{"formula": "BaPbHf2O6", "sg": "Pmm2", "xc": "PBE0@PBE", "calculated direct gap Eg,dir [eV]": 5.722}
{"formula": "lanthanum arsenate", "sg": "I41/amd, #141", "case": "at p = 16 GPa", "xc": "HSE06+D3(BJ)-ATM", "calculated direct gap Eg,dir [eV]": 6.584}
{"formula": "Sb2OTe2", "case": "two-dimensional crystal, -1.5% equibiaxial in-plane strain", "xc": "HSE06@PBE", "calculated direct gap Eg,dir [eV]": 1.473}
{"formula": "ordered W0.5Mo0.5O3", "sg": "P4mm, #99", "xc": "HSEsol", "calculated direct gap Eg,dir [eV]": 1.137}
{"formula": "Cs4BiTaF12", "sg": "P-3m1, #164", "case": "-3% axial strain in the [1-100] direction", "xc": "DFT-PBE", "calculated direct gap Eg,dir [eV]": 2.751}
{"formula": "La5YO9", "sg": "Cm, #8", "case": "-3.6% biaxial strain parallel to (010)", "xc": "DFT (r2SCAN)", "calculated direct gap Eg,dir [eV]": 4.390}
{"formula": "BeSnAs2", "sg": "R3m", "xc": "HSE03", "calculated direct gap Eg,dir [eV]": 0.510}
{"formula": "InSbSe3", "sg": "R3m, #160", "case": "-0.75% biaxial strain parallel to (0001)", "observed": "unstrained InSbSe3 (Pnma): band gap 0.92 eV (optical measurement)", "xc": "HSEsol", "calculated direct gap Eg,dir [eV]": 0.893}
{"formula": "Ge2Sc2Se5", "sg": "P-3m1", "xc": "rev-vdW-DF2", "calculated direct gap Eg,dir [eV]": 0.777}
{"formula": "GaAlN2", "sg": "P3m1", "case": "+2% uniaxial strain along [11-20]", "xc": "hybrid DFT (HSE06)", "calculated direct gap Eg,dir [eV]": 4.095}
{"formula": "sodium carbonate", "sg": "C2/m, #12", "case": "+2% biaxial strain parallel to (010)", "xc": "revPBE", "calculated direct gap Eg,dir [eV]": 4.409}
{"formula": "rock-salt MgS", "sg": "Fm-3m", "xc": "AM05", "calculated direct gap Eg,dir [eV]": 3.731}